compound, symmetry, case, theory, result, measured
Sr2CaAg2, P4/mbm, -, DFT (r2SCAN), unscreened plasma energy of the conduction electrons 3.08 eV; lowest-energy plasmon 4.44 eV; width of the transparency window above the plasmon 0.00 eV; −ε1/ε2 at 633 nm 1.5; solar absorptivity of the opaque material 30 %; luminous transmittance of a 10 nm thick film 50 %, -
GdCuTeS, "P21/c, #14", -, DFT (r2SCAN), avg. Bader charge (Gd) 1.85 e; avg. Bader charge (Cu) 0.23 e; avg. Bader charge (Te) -0.83 e; avg. Bader charge (S) -1.25 e, -
Li3TlRh2O6, "C2/m, #12", -, DFT (r2SCAN), me* (DOS) 1.1 mₑ; effective DOS Nc (T = 300 K) 2.8e+19 per cm³; energy of the next conduction band above the lowest one 0.41 eV; hole mass 3.8 mₑ; hole DOS effective mass 5.4 mₑ; NV (300 K) 3.1e+20 per cm³, -
YFe2C2, Fddd, -, DFT (r2SCAN), yttrium 4d occupation number per atom 2.1; iron 3d occupation number per atom 6.8; occupied Fe 3d band centre relative to EF -2.58 eV; carbon 2p occupation number per atom 3.3; occupied C 2p band centre relative to EF -4.95 eV, -
Co2VAl, Fm-3m, -, DFT (r2SCAN), lightness in the CIE L*a*b* color space 85; CIELAB red-green coordinate a* -5; yellowness (b*) -1; colour coordinate C* (CIELAB) 5, -
BiCuOTe, P4/nmm, -, DFT (r2SCAN), average Bader volume per Bi atom 20.0 Å3; average Bader volume per Cu atom 14.3 Å3; average Bader volume per O atom 12.8 Å3; average Bader volume per Te atom 31.1 Å3, -
Ca3LaFe4O12, Pm, -, r2SCAN+U, mean atomic volume 11.1 Å³ per atom, -
La5Ir2AgIn2, "P4/mbm, #127", -, DFT (r2SCAN), ρλ along the worst axis 59.9 ×10⁻¹⁶ Ω m², -
TiPd8Sn2, "C2/m, #12", -, DFT (r2SCAN), absorption cross section per unit volume of a small sphere in water from 400 to 700 nm 14 μm²/μm³; absorption cross section per unit volume of a small sphere in water from 700 to 1350 nm 4.1 μm²/μm³, -
MgGaF5, C2221, -, DFT (r2SCAN), avg. Bader charge (Mg) 1.80 e; avg. Bader charge (Ga) 2.22 e; avg. Bader charge (F) -0.80 e, -
TlNbTeO6, Ima2, -, r2SCAN shifted to the HSE06 gap, static refractive index n(0) 2.04; clamped-ion dielectric permittivity ε(∞) 4.16; RI at 589 nm 2.10; long-wavelength birefringence 0.072; 589 nm birefringence 0.081; Abbe number (νd) 26, -
ScRu5Ga4, "P4/mmm, #123", 99Ru Mössbauer spectrum, DFT (r2SCAN), ⟨δ⟩ relative to Ru metal -0.51 mm/s, -
Rb3SnS3, "C2/m, #12", -, r2SCAN+rVV10, E_form -1.22 eV atom⁻¹, -
(N2H5)2(C2N8), P-1, -, r2SCAN+rVV10, E_form 0.01 eV atom⁻¹, -
C18H17NO3S, P-1, -, DFT (r2SCAN), r2SCAN Eg w/o SOC 2.26 eV, -
La6RhGe2S14, "P1, #1", -, r2SCAN shifted to the HSE06 gap, index of refraction at 13° to the a-axis for a wavelength of 589 nm 2.69; 589 nm refractive index along an indicatrix axis inclined at 25° to b 2.77; n(589 nm) at 56° from c 2.80, -
La3In4, "Cmcm, #63", -, DFT (r2SCAN), mean atomic volume 31.0 Å³ per atom, -
Ti2C, P-3m1, -, DFT (r2SCAN), wavelength of the dip in reflectivity 600 nm; reflectivity at the dip wavelength 37 %, -
Nb2VW2Mo4, "C2/m, #12", -, DFT (r2SCAN), elastic stiffness C11 374 GPa; elastic stiffness C12 158 GPa; elastic stiffness C13 215 GPa; elastic stiffness C22 437 GPa; elastic stiffness C23 158 GPa; elastic stiffness C33 381 GPa, -
MoNi9Ge2, "P4/mmm, #123", -, DFT (r2SCAN), avg. Bader charge (Mo) 0.78 e; avg. Bader charge (Ni) -0.12 e; avg. Bader charge (Ge) 0.16 e, -
Sr2CoO2Cl2, "I4/mmm, #139", -, r2SCAN+U, elastic stiffness C11 148 GPa; elastic stiffness C12 77.0 GPa; elastic stiffness C13 31.5 GPa; elastic stiffness C33 71.3 GPa; elastic stiffness C44 30.4 GPa; elastic stiffness C66 73.5 GPa, -
popovite (Cu5O2(AsO4)2), -, -, DFT (r2SCAN), maximum integrated spin magnetization within an atomic sphere 0.65 μB, -
Tl3TbAs2O6, "P-3m1, #164", -, DFT (r2SCAN), me* (DOS) 5.6 mₑ; effective DOS Nc (T = 300 K) 3.4e+20 per cm³; energy of the next conduction band above the lowest one 0.01 eV; hole mass 1.1 mₑ; hole DOS effective mass 3.3 mₑ; NV (300 K) 1.5e+20 per cm³, -
La3Mg2Au2Si4, Immm, -, DFT (r2SCAN), ρλ along the worst axis 51.7 ×10⁻¹⁶ Ω m², -
SrFe3(PO4)3, Imma, -, r2SCAN+U, "iron 3d occupation number per atom 6.0; iron 3d band centre (filled states only, valence band top at zero) -4.49 eV; phosphorus 3p occupation number per atom 1.0; phosphorus 3p band centre (filled states only, valence band top at zero) -6.84 eV; oxygen 2p occupation number per atom 5.1; oxygen 2p band centre (filled states only, valence band top at zero) -4.67 eV", -
Mg2Al2Se5, "P-3m1, #164", -, r2SCAN+rVV10, B/G ratio 1.80; longitudinal elastic wave velocity (vl) 4.21 km/s; transverse sound velocity 2.38 km/s; Debye-averaged speed of sound 2.64 km/s; θD 276 K; theoretical minimum κL 0.61 W/mK, -
Ti8AlGe2, C2/m, -, DFT (r2SCAN), shortest Ti–Ge bond length 2.63 angstrom; Ti–Ti nearest-neighbor distance 2.69 angstrom; shortest Ti–Al bond length 2.73 angstrom, -
schafarzikite-type MnSb2O4, -, -, r2SCAN+U, maximum integrated spin magnetization within an atomic sphere 4.21 μB; energy by which the best altermagnetic configuration is favored over the best non-altermagnetic one -18 meV per magnetic atom, "ordered moment 4.32 μB (for Mn, 5 K, neutron powder diffraction)"
MnCo3, "P4/mmm, #123", -, DFT (r2SCAN), E_form -0.11 eV atom⁻¹, -
Ti5PdPt2, "P-4m2, #115", -, DFT (r2SCAN), unscreened plasma energy of the conduction electrons 3.19 eV; minimum unscreened plasma energy over polarizations 2.47 eV; lowest-energy plasmon 12.26 eV; −ε1/ε2 at 633 nm 0.21; solar absorptivity of the opaque material 39 %; luminous transmittance of a 10 nm thick film 25 %, -
TaTe2, "C2/m, #12", -, r2SCAN+rVV10, elastic stiffness C44 5.9 GPa; elastic stiffness C55 7.6 GPa; elastic stiffness C66 54.0 GPa; elastic stiffness C15 0.0 GPa; elastic stiffness C25 2.3 GPa; elastic stiffness C35 -0.5 GPa, -
MgAg6Ga2, C2/m, -, DFT (r2SCAN), Ga quadrupolar coupling magnitude 4.45 MHz; position of the highest-frequency peak in the gallium NQR spectrum 2.40 MHz, -